Computed values

When CuZn2AlSe4 (I-42m, #121) is calculated with PBEsol (remark: doubtful), the static dielectric constant is 10.
We ran r2SCAN on Ca2MgO3 (Immm, #71) (under 4.5 GPa) (remark: doubtful: two programs disagree under PBEsol) and found that its static dielectric constant is 27.
We ran r2SCAN on NaLi2AsBr6 (R-3) and found that its static dielectric constant is 14.
When AgZnPO4 (I-4, #82) (under biaxial strain of +1.6% in the (001) plane, other dimensions fixed) is calculated with r2SCAN, the static dielectric constant is 7.
When Cd2Si2AsP3 (C2, #5) is calculated with PBEsol (remark: doubtful), the static dielectric constant is 14.
When NaLuRuH6 (F-43m) (+2.25% shear strain between [110] and [001]) is calculated with r2SCAN, the static dielectric constant is 12.
We ran N12 on CdAl2GeN4 (I-42m, #121) and found that its static dielectric constant is 10.
When trigonal silver fulminate (AgNCO) (R-3) is calculated with r2SCAN+D3(BJ)-ATM, the static dielectric constant is 6.
When MgZn2SeTe2 (Imm2, #44) (+2.25% shear, axes [100] and [010]) is calculated with PBEsol, the static dielectric constant is 10.
When BeAg2I4 (I-42m) is calculated with PBEsol, the static dielectric constant is 6.
We ran r2SCAN+D4 on Ca3Mg3N4 (C2) (remark: doubtful) and found that its static dielectric constant is 19.
We ran r2SCAN+D3(BJ) on Mg2SnO4 (Cmc21, #36) (under 5 GPa) and found that its static dielectric constant is 14. When Mg2SnO4 (alloy, Fd-3m) at ambient pressure is measured, the static permittivity is 7.6 (microwave cavity).
We ran r2SCAN+D4 on BaSrGa4O8 (F-43m, #216) and found that its static dielectric constant is 13.
We ran r2SCAN on Sr3LaY3O9 (R3) and found that its static dielectric constant is 19.
We ran r2SCAN+D3(BJ)-ATM on Ca3CdO4 (Pmmm, #47) (-1% (001) biaxial strain) and found that its static dielectric constant is 14.
We ran PBEsol on ScAl3N4 (R3m) (-0.75% biaxial strain in the (0001) plane) and found that its static dielectric constant is 10. In experiments on Sc0.25Al0.75N (alloy, wurtzite, P63mc), the static permittivity is 22 (film, along c, 300 K, capacitance-voltage).
We ran r2SCAN on ScIn3O6 (R3) and found that its static dielectric constant is 14.
When Sr3PbSe4 (Pmmm, #47) is calculated with PBEsol, the static dielectric constant is 25.
We ran PBEsol on CdBeZn2S4 (R3m, #160) and found that its static dielectric constant is 9.
When LiZnPO4 (I-4) (+1% uniaxial strain along [100], other dimensions held) is calculated with PBEsol, the static dielectric constant is 6.
We ran r2SCAN+D3(BJ)-ATM on glaserite-type K3LuV2O8 and found that its static dielectric constant is 12.
We ran PBEsol on ordered Sr0.75Ca0.25S (P4/mmm, #123) and found that its static dielectric constant is 12.
When Ag2ZnSiSe3S (P1) is calculated with PBEsol (remark: doubtful), the static dielectric constant is 11.
When tI16-B2CO (under 10 GPa) is calculated with r2SCAN, the static dielectric constant is 12.
We ran PBEsol on rhombohedral Ba2BiTaO6 (remark: doubtful: two programs disagree under PBEsol) and found that its static dielectric constant is 93.
We ran r2SCAN on Al2Te3 (Cc, #9) and found that its static dielectric constant is 10.
We ran PBEsol on NaAl2S3I (Cm, #8) (-0.75% (001) biaxial strain) and found that its static dielectric constant is 7.
When FrLiHgS2 (I-4m2, #119) (+2.25% shear, axes [110] and [001]) is calculated with r2SCAN, the static dielectric constant is 13.
We ran r2SCAN on Zn6SeTe5 (R3, #146) and found that its static dielectric constant is 10.
We ran PBEsol on BaSi6N8O (Imm2) (-3.6% biaxial strain in the (001) plane, other dimensions held) and found that its static dielectric constant is 12.
When CdZn2PBr3 (Pm, #6) is calculated with PBEsol, the static dielectric constant is 9.
When CaNa2SiSTe3 (Cm) (on the lattice of CaAg2SiSTe3) is calculated with r2SCAN, the static dielectric constant is 9.